DFT results

crystal; symmetry; case; observed; functional; remark; result
hexagonal TiB2; -; -; -; GGA-PBE; doubtful; bare c-axis plasma frequency ω_p,c 3.382 eV
NaTl-type GaLi; -; -1% isotropic strain within the (001) plane; -; GGA-PBEsol; -; "bare c-axis plasma frequency ω_p,c 3.159 eV; ρ × λ (directional average) 41.08 10⁻¹⁶ Ω m²; (ρλ)_ab 45.92 10⁻¹⁶ Ω m²; product of resistivity and electron mean free path along the c direction 33.93 10⁻¹⁶ Ω m²; E_strain 0.529 meV atom⁻¹; avg. in-plane stress (+ = tension) -0.691 GPa"
TaWGe2Si2; P4/mmm; -; -; r²SCAN; doubtful; "bare c-axis plasma frequency ω_p,c 2.517 eV; product of resistivity and electron mean free path along the c direction 52.67 10⁻¹⁶ Ω m²"
WC-type NbN; -; -; NbN (Fm-3m): plasma energy = 7.17 eV (film, 295 K, Drude-Lorentz fit to published optical spectra); GGA-PBEsol; doubtful; bare c-axis plasma frequency ω_p,c 1.404 eV
delafossite CoPtO2; -; -; -; GGA-PBEsol; doubtful; "bare c-axis plasma frequency ω_p,c 0.131 eV; product of resistivity and electron mean free path along the c direction 21000 10⁻¹⁶ Ω m²"
HfWN2; P-6m2; at the lattice parameters of WMoN2; -; GGA-PBEsol; doubtful; "bare c-axis plasma frequency ω_p,c 1.143 eV; product of resistivity and electron mean free path along the c direction 109.9 10⁻¹⁶ Ω m²"
NbTaC; P3m1; (1+1) SL; -; r²SCAN; -; "bare c-axis plasma frequency ω_p,c 3.569 eV; ρ × λ (directional average) 24.11 10⁻¹⁶ Ω m²; (ρλ)_ab 25.42 10⁻¹⁶ Ω m²; product of resistivity and electron mean free path along the c direction 21.86 10⁻¹⁶ Ω m²; Poisson's ratio (Voigt–Reuss–Hill average) 0.277; speed of sound (longitudinal, polycrystalline) 6.161 km/s"
Ni2Ti3; P-3m1; -; -; GGA-PBEsol; -; "bare c-axis plasma frequency ω_p,c 3.355 eV; ρ × λ (directional average) 10.55 10⁻¹⁶ Ω m²; (ρλ)_ab 10.47 10⁻¹⁶ Ω m²; product of resistivity and electron mean free path along the c direction 10.71 10⁻¹⁶ Ω m²; Poisson's ratio (Voigt–Reuss–Hill average) 0.391; speed of sound (longitudinal, polycrystalline) 5.627 km/s"
PtCu; I41/amd; -; -; r²SCAN; doubtful; bare c-axis plasma frequency ω_p,c 4.552 eV
TiMoN2; P-6m2; -; -; GGA-PBEsol; doubtful; bare c-axis plasma frequency ω_p,c 1.411 eV
rhombohedral Sb; R-3m; +2% isotropic strain within the (0001) plane; -; GGA-PBEsol; -; "bare c-axis plasma frequency ω_p,c 2.080 eV; E_strain 7.373 meV atom⁻¹; avg. in-plane stress (+ = tension) 1.921 GPa"
VNbC; P3m1; -; -; r²SCAN; doubtful; bare c-axis plasma frequency ω_p,c 2.987 eV